Computed values

[DFT (r2SCAN)] CoScCrO4 in Imma, start: r²SCAN: band gap of the r2SCAN run from which G0W0 starts = 1.56 eV
[hybrid DFT (HSE06)] CsKBiS2 in Pc: computed least direct gap = 2.49 eV
[BEEF-vdW, on RPBE's structures] CoTe3 in R-3, (10-11) surface, slab: large: adsorption energy of H by BEEF-vdW = 0.31 eV, adsorption energy of S by BEEF-vdW = -0.03 eV, adsorption energy of H less that of S by BEEF-vdW = 0.34 eV
[DFT (r2SCAN)] ThO2 in #225: formation energy = -4.19 eV/atom; vs measured: formation enthalpy = -1226 kJ/mol (298 K)
[r2SCAN+rVV10] beta′-MoO3: surface energy of the lowest termination of the easiest face = 0.46 J/m²
[DFT (r2SCAN)] Co7Ge2 in #11: largest atomic moment = 1.80 μB, magnetisation = 1.28 T, size of the spin polarisation at Fermi level = 57 %, lead of parallel spins over the best other order = 50 meV per magnetic atom
[DFT (r2SCAN)] Y6Mg5Si4 in #71, (112) facet: work function = 3.61 eV
[DFT (r2SCAN)] MnAl2O5 in #63: shear modulus = 121 GPa, Young's modulus = 304 GPa
[DFT (r2SCAN)] B8 BaO: density = 6.02 g/cm³, energy above competing phases = 120 meV/atom, cohesive energy = 5.08 eV/atom; vs measured: BaO (Fm-3m): cohesive energy = 5.04 eV per atom (with the zero-point motion left in, extrapolated to 0 K, from enthalpies of formation and atomisation); BaO (cubic, Fm-3m): density = 5.992 g/cm³ (single crystal, 298 K)
[DFT (r2SCAN)] Zr2CO in #186: volume = 12.7 Å³/atom
[DFT (r2SCAN)] HfAl4C4 in #166: density = 5.27 g/cm³, cohesive energy = 6.08 eV/atom
[r2SCAN+rVV10] Ta2Co2AlSb in #122: density = 10.69 g/cm³, energy above competing phases = 60 meV/atom, cohesive energy = 5.88 eV/atom
[r2SCAN+rVV10] In4TiSe4S4 in #160, silver interstitial: volume that one added Ag atom takes up = 27.6 Å³, change of the cell's net moment with one Ag atom added = 0.93 μB
[r2SCAN+rVV10] Zn4InAsSe4 in #1: computed band gap = 1.28 eV
[DFT (r2SCAN)] Ca27Po2S25 in Immm, neutral S vacancy, S-rich: formation energy = 5.34 eV
[DFT (r2SCAN)] Pt7Al in P4/mbm, (101) surface: surface energy = 1.88 J/m2